## rhombohedral LaCrO₃
r2SCAN+U and HSE06 results
static dielectric constant: 25

## orthorhombic GdF₃
r2SCAN and HSE06 results
static dielectric constant: 11
experimental value: GdF3 (Pnma): static permittivity = 8.9 (film, 45 nm, capacitance at 10 kHz)

## Ba₂InRuO₆ (barium indium ruthenium oxide) (Fm-3m)
r2SCAN and HSE06 results
static dielectric constant: 22

## Ag₂W₂O₇ (silver tungsten oxide) (P-1)
r2SCAN results
static dielectric constant: 14

## LiLa₂MoO₆ (lithium lanthanum molybdenum oxide) (P2₁/c)
r2SCAN+U and HSE06 results
static dielectric constant: 28

## MgS (magnesium sulfide) (F-43m)
r2SCAN results
static dielectric constant: 6
experimental value: MgS (rock salt, Fm-3m): static permittivity = 11

## LiCa₄B₃N₆ (Im-3m)
r2SCAN results
static dielectric constant: 14

## BaCu(SeO₃)₂ (C2/c)
r2SCAN and HSE06 results
static dielectric constant: 7